Calculated properties

1. Al6As5P in Cm, (010) surface, 6.0 Å film: PBE+D3 ionization potential (IP) 5.44 eV
2. Hg2Na, thin film exposing the (10-10) face, about 14 Å thick, with Al for the outermost Hg: BLYP (remark: doubtful) DOS within ~0.2 eV of EF 0.462 states/eV per atom
3. tetragonal Ge (germanium) in #96, (001) surface plane, 3.6 Å film, hydrogen-capped: GGA-PBE (remark: doubtful: the cells may differ in a second way, such as a distortion that only some of them made, so their differences needn't come from the stated change) calculated energy band gap 2.70 eV
4. NbWMo2Se8 in P-6m2, neutral W-on-Se antisite (site 4 of 4), 36-atom cell, from the pure elements: r²SCAN+rVV10 formation energy 5.79 eV
5. Ba2BiTaO6 in R-3, K substituting for Ba, 1 in 6: GGA-PBEsol (remark: doubtful) cell spin magnetic moment 0.303 Bohr magnetons, maximum local spin moment 0.022 Bohr magnetons
6. IrNiGaBi in Pmn21, (100) surface, 3.9 Å film: GGA-PBEsol surface energy per unit area 0.94 J/m2
7. orthorhombic MoWGeSi3 in #38: GGA-PBEsol bulk modulus 216 GPa
8. tetragonal Ni10Pd2CoFeMn2 in #139: GGA-PBE calculated energy band gap 0.00 eV
9. rhombohedral Cd5S4Te in #160: Stillinger-Weber (force field) bulk modulus 58 GPa
10. orthorhombic PbBa in #63: GGA-PBE atomic volume 42.4 Å³ per atom
11. (110) tetragonal AlInN2 surface in #122, 8.3 Å film: GGA-PBEsol mean distance to the closest neighbouring atom 1.917 Å, film thickness (nucleus to nucleus) 7.007 Å, closest atom–atom distance 1.799 Å
12. hexagonal Ag3Zn in #194, neutral carbon interstitial defect, 24-atom cell: r²SCAN+D3(BJ) (remark: doubtful) DOS within ~0.4 eV of EF 0.264 states/eV per atom
13. T′-neodymium cuprate in #139: GGA-PBE DOS within ~0.2 eV of EF 1.428 states/eV per atom, spin polarization near the Fermi level 94.40 %, maximum local spin moment 2.793 Bohr magnetons; vs lab value: ordered moment 1.3 μB (for Nd, roughly, at 0.4 K, by neutron scattering, on a single crystal)
14. cubic Zr3SiO8 in #215, neutral zirconium monovacancy, 48-atom cell: r²SCAN average outward displacement of the defect's nearest neighbors -0.015 Å, largest host-atom relaxation distance 0.276 Å
15. fluorite-type Al2Cu in Fm-3m: GGA-PBEsol length of lattice vector a 5.721 Å
16. (11-20) hexagonal AuScGe surface in #186, 8.7 Å film: GGA-PBE mean distance to the closest neighbouring atom 2.627 Å, film thickness (nucleus to nucleus) 6.993 Å, closest atom–atom distance 2.570 Å